Simulation summary

Within rVV10, Sc₂Se₂Te (Cm) is found to have an atomic volume of 26 Å³ per atom. Co12HfTiSi8 (P-6m2) was studied in PET-OMat-S (machine-learned potential), where its atomic volume equals 12 Å³ per atom. MgPd4Ag4 (I4/mmm) was studied in BEEF-vdW, where its atomic volume equals 17 Å³ per atom. TiNbAl₂ (P4/mmm) was studied in GGA-PBEsol, where its atomic volume equals 16 Å³ per atom. NaAgC₂ (P4/mmm) was studied in r2SCAN+rVV10, where its atomic volume equals 18 Å³ per atom. Within PBEsol+D3(BJ)-ATM, LaAu2Ge2 (Fmmm) is found to have an atomic volume of 20 Å³ per atom. SrGeOSe₂ (P2₁2₁2₁) was studied in r2SCAN+rVV10, where its atomic volume equals 24 Å³ per atom. Ni₄Au₂Sn₇ (C2/m) was studied in MACE-MPA-0 (machine-learned potential), where its atomic volume equals 20 Å³ per atom. Within HSE06, Mg2Cd3Te5 (Imm2) is found to have an atomic volume of 35 Å³ per atom. Ni₃Ag₃Al₂ (Pmm2) was studied in MACE-MPA-0 (machine-learned potential), where its atomic volume equals 14 Å³ per atom. Within GGA-PBEsol, Ca₂La₂Ir₈As₅P₃ (Imm2) is found to have an atomic volume of 18 Å³ per atom. Ti₄Co₃NiSi₄ (Pm) was studied in GGA-PBEsol, where its atomic volume equals 13 Å³ per atom. ReOF₂ (C2/m) was studied in r2SCAN+rVV10, where its atomic volume equals 14 Å³ per atom. In₂GaAl₂B₃P₈ (P222) was studied in GGA-PBEsol, where its atomic volume equals 18 Å³ per atom. Within GGA-PBEsol, NaLiMn₃Te₄ (Cm) is found to have an atomic volume of 27 Å³ per atom. Within r²SCAN, Ag₆SnSb (Pmm2) is found to have an atomic volume of 19 Å³ per atom. half-Heusler ZrCoBi was studied in r²SCAN, where its atomic volume equals 20 Å³ per atom. Rb2PdH2 (I4/mmm) was studied in HSE06, where its atomic volume equals 24 Å³ per atom. Within GGA-PBEsol, Mg2CdHg5S8 (I-42m) (remark: doubtful: two programs disagree under PBEsol) is found to have an atomic volume of 25 Å³ per atom. Within r2SCAN+D3(BJ), KC₂N₅H₄O₆ (P1) is found to have an atomic volume of 11 Å³ per atom. Mg₂SnGeN₄ (Pc) was studied in HSE06, where its atomic volume equals 13 Å³ per atom. TiBiO₄ (Cmcm) was studied in GGA-PBEsol, where its atomic volume equals 13 Å³ per atom. Within GGA-PBEsol, NiCu₈ (I4/mmm) is found to have an atomic volume of 11 Å³ per atom. Within HSE06, Li₂O (P4₂/mnm) is found to have an atomic volume of 9 Å³ per atom. When Li2O (Fm-3m) is measured, the volume is 8.26 Å³/atom (diffraction).